In2Ag3Sn2 in C2/m was studied in PET-OMat-S (machine-learned potential), where its min. optical phonon freq. at Γ (imag. as negative) equals 20.36 cm^-1.
Pb2ZrSnO6 in I4mm was studied in GGA-PBE, where its min. optical phonon freq. at Γ (imag. as negative) equals -77.66 cm^-1.
Within PET-OMAD-S (machine-learned potential), TaVN2 in Pmm2 (-3% uniaxial strain along [100], other dimensions held) is found to have a min. optical phonon freq. at Γ (imag. as negative) of 243.5 cm^-1.
delafossite CuAlO2 in R-3m was studied in GGA-PBEsol, where its min. optical phonon freq. at Γ (imag. as negative) equals 154.8 cm^-1, its average high-frequency dielectric constant equals 5.653, its isotropically averaged refractive index n(λ → ∞) equals 2.378 and its refractive index difference n_e − n_o equals -0.348. As measured, CuAlO2 (R-3m) has an electronic permittivity of 5.1 (single crystal, in the basal plane, fit to refractive-index dispersion from interference fringes).
Within PET-MAD-S 1.6 (machine-learned potential), a sheet of C (+1% uniaxial strain in its plane, at right angles to a shortest lattice vector) is found to have a min. optical phonon freq. at Γ (imag. as negative) of 811.7 cm^-1.
Within GGA-PBEsol, RuIrCo2 in P4/mmm is found to have a min. optical phonon freq. at Γ (imag. as negative) of 149.6 cm^-1.
Within MACE-MPA-0 (machine-learned potential), BiVO4 in Cmmm (remark: doubtful: it relaxed to a cell whose proportions differ from the given one's by over 8%) is found to have a min. optical phonon freq. at Γ (imag. as negative) of -54.84 cm^-1.
Within PBE+D3(BJ), Mo2Se3Te in P3m1 (-1.2% biaxial strain in the (0001) plane) is found to have a min. optical phonon freq. at Γ (imag. as negative) of 31.24 cm^-1.
TaNb2BiO10 in Amm2 was studied in GGA-PBE, where its min. optical phonon freq. at Γ (imag. as negative) equals 48.06 cm^-1.
RhIrAl2 in P4/mmm (on the lattice of RhCoAl2) was studied in r²SCAN, where its min. optical phonon freq. at Γ (imag. as negative) equals 150.6 cm^-1.
Within SevenNet-l3i5 (machine-learned potential), Sr2Ni5Cd5 in P-6m2 is found to have a min. optical phonon freq. at Γ (imag. as negative) of 32.18 cm^-1.
Within GGA-PBEsol, rhombohedral RbGeI3 in R3m is found to have a min. optical phonon freq. at Γ (imag. as negative) of 21.00 cm^-1.
Within DFT-LDA, A15 Nb3Sb (-1.2% biaxial strain in the (001) plane) is found to have a min. optical phonon freq. at Γ (imag. as negative) of 114.6 cm^-1.
Ca3NP in Pm-3m was studied in r²SCAN, where its min. optical phonon freq. at Γ (imag. as negative) equals 104.8 cm^-1.
Al2PAs in R3m was studied in GFN1-xTB (tight binding), where its min. optical phonon freq. at Γ (imag. as negative) equals 42.97 cm^-1.
InBN2 in R-3m was studied in PET-OMat-S (machine-learned potential), where its min. optical phonon freq. at Γ (imag. as negative) equals -537.5 cm^-1.